* NiMn2Si [P4/mmm]: PET-OMat-S (machine-learned potential) G_H 88.84 GPa, VRH-averaged elastic modulus E 225.2 GPa, Poisson's ratio (Hill) 0.267
* SnGeSi [P-3m1], +3% biaxial strain in the (0001) plane: DFT-LDA N(E) within ~0.2 eV of E_F 0.064 states/eV per atom
* LiHfCu4 [F-43m]: HSE06 hybrid DFT B_0 109 GPa
* VP2 [C2/m]: GGA-PBEsol (remark: without LO-TO splitting) maximum zone-center phonon frequency (no LO-TO splitting) 462 1/cm
* ordered HfZr0.5Ti0.5Si [Fmm2]: r2SCAN meta-GGA λ_ep 0.241, electron mean free path λ (300 K) 9.143 nm
* Cs2HgGeSe4 [I-42m], -3.6% uniaxial strain along [110]: r2SCAN meta-GGA mean ε_trans 1.270 %
* monoclinic BaCO3: WC volume per atom 15.6 Å³ per atom [experiment: BaCO3 (Pnma): volume = 15.19 Å³/atom (diffraction)]
* PtLi2H6 [Fm-3m], +3.6% biaxial strain in the (001) plane, other dimensions held: GGA-PBEsol static dielectric constant 13.5
* TeSe2 [C2], at 4 GPa: r²SCAN+D3(BJ) unit-cell parameter b 3.983 Å, unit-cell parameter c 5.385 Å, crystallographic density D_x 6.308 g/cm^3, nearest-neighbor distance averaged over all atoms 2.523 Å, volumetric strain -13.19 %
* PdNiCo4Y6 [I4/mmm]: PET-OMat-S (machine-learned potential) (remark: without LO-TO splitting) maximum zone-center phonon frequency (no LO-TO splitting) 194 1/cm
* TaW3CN3 [Pmm2]: r²SCAN+SOC N(E) within ~0.2 eV of E_F 0.352 states/eV per atom
* Zn2IrAg [I-4m2]: r²SCAN+SOC N(E) within ~0.2 eV of E_F 0.439 states/eV per atom, average v_F 5.596 10⁵ m/s
* Sr2OS [R-3m]: DFT-LDA lowest ω_opt(Γ) (< 0 if imaginary) 109.4 1/cm
* Pd2ZrCa [P4/mmm]: GGA-PBEsol single-crystal elastic constant C44 28.16 GPa, Poisson's ratio (Hill) 0.330, polycrystalline longitudinal sound velocity 4.255 km/s, aggregate shear-wave velocity V_S 2.144 km/s, θ_D^el 263.5 K
* GaIn2B6 [R-3m]: RPA@PBEsol (remark: doubtful: it includes the strain energy of another functional's geometry) formation energy 0.46 eV atom⁻¹
* Cu2LiY3 [P4/mmm], on the lattice of Y3PdCu2: HSE06 hybrid DFT calculated E_gap 0.00 eV
* SiGe [P-6m2]: CAM-B3LYP calculated minimum vertical band gap 3.752 eV
* CrO2 [Fm-3m], on the lattice of WO2: HSE06 hybrid DFT calculated E_gap 0.30 eV
* ordered GaAs0.8Sb0.2 [I-4m2]: r²SCAN0 volume per atom 23.5 Å³ per atom
* Be2SrP2 [P-3m1]: BEEF-vdW volume per atom 17.5 Å³ per atom
* V2Se [P4/nmm]: r²SCAN+rVV10 formation energy -0.53 eV atom⁻¹
* Pd3CaSr2Si6 [C2/m], on the lattice of Sr2CaNi3Si6: GGA-PBEsol N(E) within ~0.4 eV of E_F 0.284 states/eV per atom
* TaW4Nb [P-3m1]: BLYP N(E) within ~0.2 eV of E_F 0.465 states/eV per atom
* VYOSe2 [C2/m], at 10 GPa: HSE06 hybrid DFT max. atomic spin moment m_s 1.853 Bohr magnetons